Calculated properties

[r²SCAN] Co₂Fe₅ [No. 166]: formation energy from the elements = -0.15 eV per atom
[r²SCANh] Bi₇Cd₁₆GaO₄₈Sb₈ [No. 146]: formation energy from the elements = -1.40 eV per atom
[r²SCAN] CaCuO₂ [No. 123]: formation energy from the elements = -2.00 eV per atom
[HSE] MgNb₂O₆ [No. 136]: formation energy from the elements = -2.80 eV per atom; vs experimental value: MgNb2O6 (Pbcn): formation enthalpy = -2576 kJ/mol, or -2.966 eV/atom (powder, DSC heat of reaction of MgO with Nb2O5)
[r²SCAN] CSTi₂ [No. 194]: formation energy from the elements = -1.43 eV per atom
[r²SCAN] B₂BaHfO₆ [No. 167]: formation energy from the elements = -3.21 eV per atom
[r²SCANh] Bi₇GaO₄₄Ti₁₆ [No. 1]: formation energy from the elements = -2.77 eV per atom
[r²SCAN+rVV10] LiPb₃₁Se₃₂ [No. 221], no spin: formation energy from the elements = -0.68 eV per atom
[r²SCAN] Mn₂O₁₆P₅ [No. 13]: formation energy from the elements = -2.24 eV per atom
[r²SCAN] ζ-N₃Ti₄: formation energy from the elements = -1.72 eV per atom
[r²SCAN] CdMn31N32 [I4/mmm]: formation energy from the elements = -0.54 eV per atom
[r²SCANh] BiCu4Al3(SO4)8 [C2/m]: formation energy from the elements = -1.59 eV per atom